Calculated properties

La$_2$ScAg (P4mm) by DFT-r2SCAN => lattice constant a 3.591 Å, lattice constant c 8.906 Å
Ti$_3$GaO (Cmcm), substitutional Zr impurity at the Ti site (Zr$_\text{Ti}$) (site 2 of 2), 1 in 18 by DFT-r2SCAN => lattice constant a 3.132 Å, lattice constant b 10.59 Å, lattice constant c 8.228 Å, mean distance from the doped site to its 2 nearest neighbours 2.212 Å, change in volume per atom 1.565 %
MgAgSn (I4/mmm), neutral B interstitial (B$_\text{i}$), 30-atom cell, from the pure elements by SevenNet-0 (machine-learned potential) => formation energy 1.5 eV
CaLa, (110)-oriented film, about 10 Å thick ({100} on the underlying cubic axes) by BEEF-vdW => density of states within about 0.2 eV of the Fermi level 1.600 states/eV per atom
BaPdSn (P2$_1$3) by SevenNet-0 (machine-learned potential) => bulk modulus 39 GPa
YCuAs$_2$ (I4/mmm) by DFT-PBEsol => elastic constant C33 144.5 GPa, elastic constant C44 60.94 GPa, Poisson's ratio (Hill average) 0.249, longitudinal speed of sound in a polycrystal 5.108 km/s, transverse speed of sound in a polycrystal 2.952 km/s, elastic Debye temperature 371.5 K; vs measured: YCuAs2 (P4/nmm): Debye temperature 265 K (polycrystal, calorimetric, heat-pulse calorimetry)
Pd$_2$Ni$_2$Zn$_3$ (R$\bar{3}$m) by DFT-HSE06 (remark: doubtful: it includes the strain energy of another functional's geometry) => formation energy -0.4 eV/atom
InGa$_5$N$_5$Sb (P3m1), neutral Ga vacancy (V$_\text{Ga}$) (site 5 of 5), 36-atom cell, from the pure elements by DFT-r2SCAN => formation energy 6.2 eV
Al$_4$N$_3$P (P3m1), neutral P-on-Al antisite (P$_\text{Al}$) (site 4 of 4), 32-atom cell, from the pure elements by PET-OMat-S (machine-learned potential) => formation energy 0.7 eV
TiPtSO$_3$ (Cm) by DFT-r2SCAN => density 7.087 g/cm³, mean distance to the nearest neighbour 1.990 Å, lattice constant a 9.749 Å, lattice constant b 6.436 Å, lattice constant c 6.182 Å, β of the conventional cell 128.7 °
Ta$_4$W$_3$Mo$_4$ (C2/m) by r2SCAN+SOC => density of states within about 0.4 eV of the Fermi level 0.527 states/eV per atom
Hf3MnIr2 (P4/mmm), neutral B interstitial, 24-atom cell, from the pure elements by DFT-r2SCAN => formation energy 0.6 eV
K2Sn2S5 (C2/c), Cl substituting for S (site 1 of 3), 1 in 20 by DFT-HSE06 => substitution energy 0.2 eV
Zr$_2$Cr$_3$Si (P6$_3$/mmc), neutral Si vacancy (V$_\text{Si}$), 36-atom cell by r2SCAN+SOC => density of states within about 0.4 eV of the Fermi level 0.962 states/eV per atom
hexagonal YGaO$_3$ (P6$_3$cm), substitutional Cu impurity at the Ga site (Cu$_\text{Ga}$), 1 in 6 by DD-r2SCANH (remark: doubtful) => calculated widest gap near the Fermi level 3.232 eV
SrMnF$_6$ (11$\bar{2}$0) surface (R$\bar{3}$m), 10.7 Å film by PBEsol+U => surface energy 0.3 J/m2
ordered Sn$_{0.5}$Si$_{1.5}$GeC (Fmm2) by DFT-r2SCAN => lattice constant c 10.61 Å, density 4.705 g/cm³, mean distance to the nearest neighbour 2.082 Å, mean distance from Sn to its 4 nearest neighbours 2.557 Å
LaHf$_2$Ir$_2$ (100) surface (I4/mmm), 6.7 Å film by DFT (LDA) => work function 4.0 eV
SrSc2SnO6 (R3) by DFT-HSE06 => lattice constant a 5.527 Å, lattice constant c 14.47 Å, density 5.103 g/cm³, mean distance to the nearest neighbour 2.105 Å, mean distance from Sc to its 6 nearest neighbours 2.138 Å
Sc$_2$RhGa$_8$ (P4/mmm) by DFT-r2SCAN => lattice constant a 4.154 Å, lattice constant c 10.74 Å
Ti$_2$ZnAl$_3$ (10$\bar{1}$0) surface (P6$_3$/mmc), 13.3 Å film by DFT-HSE06 => calculated band gap 0.0 eV
ScCu$_4$P$_2$ (11$\bar{2}$0) surface (R$\bar{3}$m), 3.9 Å film by DFT-r2SCAN => mean distance to the nearest neighbour 2.382 Å, distance between the film's outermost nuclei 2.237 Å, shortest distance between two atoms 2.335 Å
Hf$_2$Ni$_3$Cu$_4$ (C2/m), substitutional Sc impurity at the Hf site (Sc$_\text{Hf}$), 1 in 8 by DFT-r2SCAN => lattice constant a 4.738 Å, lattice constant b 8.173 Å, lattice constant c 6.282 Å, mean distance from the doped site to its 15 nearest neighbours 2.829 Å, change in volume per atom 0.051 %
Nb4VIr5 (P4/mmm), (101) surface, 11.2 Å film by DFT-r2SCAN => work function 4.2 eV
InCrO$_2$ (R$\bar{3}$m) by DFT-PBEsol => net magnetic moment 0.7 μB/atom
V$_4$InC$_2$As (P$\bar{6}$m2), substitutional Ti impurity at the vanadium site (Ti$_\text{V}$) (site 2 of 2), 1 in 16 by r2SCAN+rVV10 => density of states within about 0.4 eV of the Fermi level 0.580 states/eV per atom
ordered Mg$_{0.2}$Cd$_{0.8}$Se$_{0.2}$Te$_{0.8}$ (Cm), neutral Kr interstitial (Kr$_\text{i}$), 30-atom cell, from the pure elements by PET-OMAD-S (machine-learned potential) => formation energy 2.5 eV
FeCoPt (Imm2), (100) surface, 3.9 Å film by DFT-PBEsol => density of states within about 0.2 eV of the Fermi level 1.269 states/eV per atom, spin polarisation near the Fermi level -66.80 %, largest spin moment on one atom 2.987 μB
NiCo$_2$O$_4$ (I4$_1$/amd), neutral O vacancy (V$_\text{O}$), 28-atom cell by HSEsol => net spin moment of the cell 8 μB, largest spin moment on one atom 1.706 μB
GdMnSi (P4/nmm) by DFT-r2SCAN => density of states within about 0.4 eV of the Fermi level 0.655 states/eV per atom, spin polarisation near the Fermi level -23.11 %, largest spin moment on one atom 6.928 μB
HfWSi (Pnma), substitutional Ni impurity at the W site (Ni$_\text{W}$), 1 in 8 by HISS => density of states within about 0.4 eV of the Fermi level 0.278 states/eV per atom
Nb$_4$AgSnC$_2$ (P$\bar{6}$m2), neutral Ag vacancy (V$_\text{Ag}$), 32-atom cell by DFT-r2SCAN => density of states within about 0.4 eV of the Fermi level 0.535 states/eV per atom